Calculated properties

Task: estimate the PET-OMat-S (machine-learned potential) result for Al$_{2}$NP (#160) (P = 8 GPa).
Answer: average volume per atom 14.2 Å^3/atom

Task: estimate the DFT-PBEsol result for SrBa$_{2}$As$_{2}$ (#164) (remark: doubtful: the gap is so narrow that the bands may be inverted).
Answer: electron band mass 0.37 m_0

Task: estimate the DFT-HSE06 result for ZrGeO4 (I41/a) (-1% biaxial strain in the (001) plane).
Answer: average volume per atom 10.3 Å^3/atom
Experimentally, unstrained ZrGeO4 (I41/a) has a volume of 10.41 Å³/atom (diffraction).

Task: estimate the r2SCAN+rVV10 result for LiLa2FeO6 (R-3) (-2% biaxial strain in the (11-20) plane) (remark: not the ground state; doubtful).
Answer: electron band mass 1.40 m_0

Task: estimate the DFT-PBEsol result for Ca$_{2}$Pt$_{2}$GaSn$_{3}$ (#8).
Answer: N(E) within ~0.2 eV of E$_{F}$ 0.324 states/eV per atom

Task: estimate the WC result for Ta$_{4}$C$_{3}$P (#166) (constrained to the Zr$_{4}$C$_{3}$P lattice).
Answer: N(E) within ~0.2 eV of E$_{F}$ 0.446 states/eV per atom

Q: What does PBEsol+DMFT give for CoNi$_{3}$Pt$_{4}$ (#139)?
A: The max. long-lived d moment (PM state) is 1.330 μB, the maximum instantaneous local moment of a d shell is 1.817 μB and the mass enhancement m*/m is 2.038.

Q: What does DFT-HSE06 give for HfGeN$_{2}$O (#9) (biaxially strained by -1.5% in the (001) plane)?
A: The average volume per atom is 16.7 Å^3/atom.

Q: What does DFT-r2SCAN give for La$_{2}$ZnSb$_{4}$ (#115) (constrained to the Y$_{2}$ZnSb$_{4}$ lattice)?
A: The N(E) within ~0.2 eV of E$_{F}$ is 0.305 states/eV per atom.

Q: What does DFT-r2SCAN give for Co$_{2}$PdSiO$_{4}$ (#42) (biaxially strained by -1.5% in the (001) plane)?
A: The largest local magnetic moment (spin contribution) is 2.533 μB, the total energy per atom referenced to zero strain is 2.703 meV atom⁻¹ and the avg. in-plane stress (+ = tension) is -2.371 GPa.

Task: estimate the GW (G₀W₀@r2SCAN) result for Si3Ge5 (R3m) (-1.5% biaxial strain in the (0001) plane).
Answer: calculated minimum direct band gap 1.546 eV

Q: What does DFT-r2SCAN give for Y2TiPd6 (P6/mmm) (on the lattice of Y2TiCu6)?
A: The magnetization M is 0.11 μB per atom.

Task: estimate the Stillinger-Weber (force field) result for Zn$_{2}$HgS$_{2}$Te (#8).
Answer: bulk modulus K 77 GPa

Task: estimate the HSE06+D3 result for C2H6Zn (P21/c) (at 3 GPa).
Answer: electron band mass 0.91 m_0

Q: What does SevenNet-l3i5 (machine-learned potential) give for HfZrSn$_{2}$O$_{8}$ (#6)?
A: The bulk modulus K is 129 GPa.

Q: What does DFT-r2SCAN give for Zr$_{12}$AlGaO$_{2}$ (#148) (+1.5% (0001) biaxial strain, out-of-plane dimension fixed)?
A: The N(E) within ~0.4 eV of E$_{F}$ is 0.816 states/eV per atom, the total energy per atom referenced to zero strain is 6.729 meV atom⁻¹ and the avg. in-plane stress (+ = tension) is 3.679 GPa.

Q: What does GFN1-xTB (tight binding) give for face-centered cubic Ru?
A: The average volume per atom is 14.0 Å^3/atom.
Experiment gives Ru (P63/mmc) a volume of 13.55 Å³/atom (diffraction).

Q: What does HSE06+D3(BJ) give for C$_{2}$H$_{3}$CuClN (#11)?
A: The calculated minimum direct band gap is 4.066 eV and the median optical transition energy E$_{med}$ is 10.03 eV.

Q: What does DFT-PBEsol give for TiPt$_{2}$Al$_{4}$ (#166) (+1.5% (11$\bar{2}$0) biaxial strain, out-of-plane dimension fixed)?
A: The N(E) within ~0.2 eV of E$_{F}$ is 0.577 states/eV per atom, the spin polarization near the Fermi level is 54.56 %, the largest local magnetic moment (spin contribution) is 0.500 μB, the total energy per atom referenced to zero strain is 7.159 meV atom⁻¹ and the avg. in-plane stress (+ = tension) is 4.860 GPa.

Task: estimate the r2SCAN+rVV10 result for Sn$_{2}$H$_{2}$Cl$_{4}$ (#14).
Answer: formation enthalpy -0.68 eV/atom

Task: estimate the DFT-HSE06 result for CsAcTe$_{2}$ (#194).
Answer: bulk modulus K 23 GPa

Task: estimate the DFT-PBEsol result for Ti2Co (I4/mmm) (+2.4% uniaxial strain along [110], other dimensions held) (remark: doubtful).
Answer: magnetization M 0.09 μB per atom

Task: estimate the B3PW91 result for rhombohedral Bi$_{2}$Se$_{3}$.
Answer: calculated electronic band gap 1.29 eV
As measured, it has a band gap of 0.27 eV (tetradymite, 298 K).

Task: estimate the TM result for orthorhombic tridymite (SiO2) (C2221) (+2.4% biaxial strain in the (010) plane).
Answer: average volume per atom 14.8 Å^3/atom
In experiments on unstrained SiO2 (C2221), the volume is 15.08 Å³/atom (diffraction).

Q: What does DFT-PBEsol give for lapieite (CuNiSbS$_{3}$) (biaxially strained by -1% in the (001) plane)?
A: The total energy per atom referenced to zero strain is 1.124 meV atom⁻¹ and the avg. in-plane stress (+ = tension) is -0.965 GPa.

Task: estimate the DFT-r2SCAN result for LiAgHgTaTe4 (P222).
Answer: N(E) within ~0.2 eV of E$_{F}$ 0.230 states/eV per atom

Q: What does HSEsol give for BaPb$_{6}$ (#63)?
A: The calculated electronic band gap is 0.00 eV.

Task: estimate the DFT-r2SCAN result for TiNbC (#156) (ordered, space group P3m1, 25% unlike pairs).
Answer: N(E) within ~0.4 eV of E$_{F}$ 0.707 states/eV per atom and relative energy vs. the P$\bar{3}$m1 ordering with 12% heteroatomic pairs 10.74 meV atom⁻¹

Q: What does MACE-MPA-0 (machine-learned potential) give for Mg4PdZn2 (R-3m)?
A: The bulk modulus K is 50 GPa.

Q: What does DFT-PBEsol give for Ag$_{3}$Rh$_{3}$Cu$_{6}$Al$_{4}$ (#8)?
A: The N(E) within ~0.4 eV of E$_{F}$ is 0.302 states/eV per atom.

Q: What does PBEsol+DMFT give for Hf6ZrTiO2 (P4/mmm)?
A: The max. long-lived d moment (PM state) is 0.182 μB, the maximum instantaneous local moment of a d shell is 1.625 μB and the mass enhancement m*/m is 1.056.

Q: What does DFT-r2SCAN give for Ag2HgGeSe4 (Pmn21)?
A: The R at 589 nm is 29.30 %, the index of refraction at 589 nm is 3.229, the absorption index k at 589 nm is 0.619, the index of refraction at 193 nm is 2.133 and the absorption index k at 193 nm is 1.725.